DFT results

compound; space group; system; theory; remark; top optical phonon [cm⁻¹]; expt.
CuLaPdZn; #160; under biaxial strain of -1.2% in the (11-20) plane; PBEsol; without LO-TO splitting; 212; -
vanadium(III) sulfide; #167; -; r2SCAN; without LO-TO splitting; 428; -
AuNb7; #123; -; r2SCAN; without LO-TO splitting; 242; -
Co4Ga6NiPt; #139; 5 GPa; PBEsol; without LO-TO splitting; 299; -
N2Te; #227; -; HSE06; without LO-TO splitting; 1233; -
γ-cesium lead iodide; -; uniaxial strain ∥ [100]: -2.4%, transverse dimensions constant; HSE06; without LO-TO splitting; 116; -
CsCl-type iron monosilicide; -; under biaxial strain of +2% in the (110) plane, other dimensions fixed; HSE12s; without LO-TO splitting; 321; unstrained FeSi (cubic, P213): highest zone-centre phonon = 466 cm⁻¹ (single crystal, 20 K, infrared reflectivity with Kramers-Kronig analysis)
C2MoTa2W; #6; -; PET-OMat-S (machine-learned potential); without LO-TO splitting; 683; -
Ge2ScY; #38; -; HSE06; without LO-TO splitting; 238; -
Al4AsB2Sb5; #156; -; PBEsol; without LO-TO splitting; 540; -
Cd4STe5Zn2; #156; -; Stillinger-Weber (force field); without LO-TO splitting; 354; -
AgAu3Zn2; #123; constrained to the Au3AgCu2 lattice; PBEsol; without LO-TO splitting; 194; -